DFT results

According to DFT-LDA, CaMgCu2As2 in P-3m1 has a formation energy of -0.61 eV/atom.
At the PET-OMat-S (machine-learned potential) level, Ni4Cu3Ag2 in Imm2 shows a volume of 12.6 Å³/atom.
At the PET-OMat-S (machine-learned potential) level, TiTa4Fe5 in P4/mmm (under biaxial strain of +2.4% in the (001) plane, other dimensions fixed) shows an energy relative to the unstrained cell of 21.10 meV/atom and a mean in-plane stress, positive in tension of 9.691 GPa.
According to DFT (PBEsol), CoAu7 in I4/mmm (remark: not the ground state) has a density of states within about 0.2 eV of the Fermi level of 0.739 states/eV per atom, a spin polarisation near the Fermi level of -58.79 %, a largest spin moment on one atom of 1.761 μB, a magnetocrystalline anisotropy per volume (positive for an easy axis) of -0.219 MJ/m³ and an orbital moment of the most magnetic element of 0.064 μB.
According to DFT (PBEsol), tetragonal scheelite BVO (ε = -3% along [001], all other strain components zero) has a calculated band gap of 1.95 eV.
At the r2SCAN meta-GGA level, SrMnGa3 in Pm-3m shows a volume of 21.2 Å³/atom.
At the WC+SOC level, LiHf2Cl6 in P-31m (at 2 GPa) shows a density of states within about 0.2 eV of the Fermi level of 0.753 states/eV per atom.
According to r2SCAN meta-GGA, BaSnHf2O6 in Fm-3m has a volume of 14.3 Å³/atom.
At the DFT (PBEsol) level, ScFeC2 in Amm2 (in the ErFeC2 lattice) shows a density of states within about 0.2 eV of the Fermi level of 0.610 states/eV per atom, a mean Fermi velocity of 2.110 10⁵ m/s, a spin polarisation near the Fermi level of -9.11 %, a shear modulus (Hill average) of 56.02 GPa, a Young's modulus (Hill average) of 145.4 GPa and a largest spin moment on one atom of 0.641 μB.
At the r2SCAN meta-GGA level, V5Al4 in I4/mmm (under biaxial strain of +1% in the (110) plane, other dimensions fixed) shows a density of states within about 0.2 eV of the Fermi level of 0.532 states/eV per atom and a mean in-plane stress, positive in tension of 3.336 GPa.
According to HISS, HfMnIrGe in F-43m has a calculated band gap of 1.47 eV.
At the r2SCAN meta-GGA level, W2Co3PtNi2 in Pmm2 (+1.5% [001] uniaxial strain) shows a density of states within about 0.2 eV of the Fermi level of 0.724 states/eV per atom, an energy relative to the unstrained cell of 1.969 meV/atom and a uniaxial stress, positive in tension of 3.249 GPa.
At the DFT (PBEsol) level, Cd6ZnS2Se5 in R3m (-1.2% biaxial strain in the (0001) plane) shows a hole mass (harmonic mean over directions) of 0.194 m_e, an energy relative to the unstrained cell of 2.502 meV/atom and a mean in-plane stress, positive in tension of -1.120 GPa.
At the r2SCAN+rVV10 level, Ba2CrNbO6 in Fm-3m (remark: not the ground state) shows a largest spin moment on one atom of 2.755 μB.
According to DFT (PBEsol), PdCu4Ag2In2 in C2/m has a volume of 14.9 Å³/atom.
At the DFT (PBEsol) level, perovskite Ti3AlN (+1.2% [001] uniaxial strain) shows a uniaxial stress, positive in tension of 0.223 GPa.
At the WC level, Zr3Pt2NiSi3 in P3m1 shows a hole mass (harmonic mean over directions) of 1.210 m_e.
At the PBEsol+DMFT level, TiTaO4 in Pnc2 shows a calculated band gap of 0.48 eV.
At the DFT-LDA level, beta-magnesium diphosphate shows a hole mass (harmonic mean over directions) of 2.137 m_e.
At the PET-OMat-S (machine-learned potential) level, Hf3ZrIn2C2 in P-3m1 (P-3m1 configuration, 17% heteroatomic pairs) shows a transverse speed of sound in a polycrystal of 2.813 km/s and an elastic Debye temperature of 354.2 K.
At the revTPSS level, In2AlP2As in Cm (remark: doubtful: it includes the strain energy of another functional's geometry) shows a formation energy of -0.28 eV/atom.
According to PET-OMat-S (machine-learned potential), Ta2MoGe2Si4 in C2 has a volume of 14.9 Å³/atom.
According to HSE06+D3, C18H22Al2O4Se2 in P-1 (pressurized to 1 GPa) has a volume of 10.2 Å³/atom. Experimentally, C18H22Al2O4Se2 (P-1) at ambient pressure has a volume of 11.39 Å³/atom (163 K, diffraction).
According to mBEEF, Al7AsSb6 in I-4m2 has a hole mass (harmonic mean over directions) of 0.231 m_e.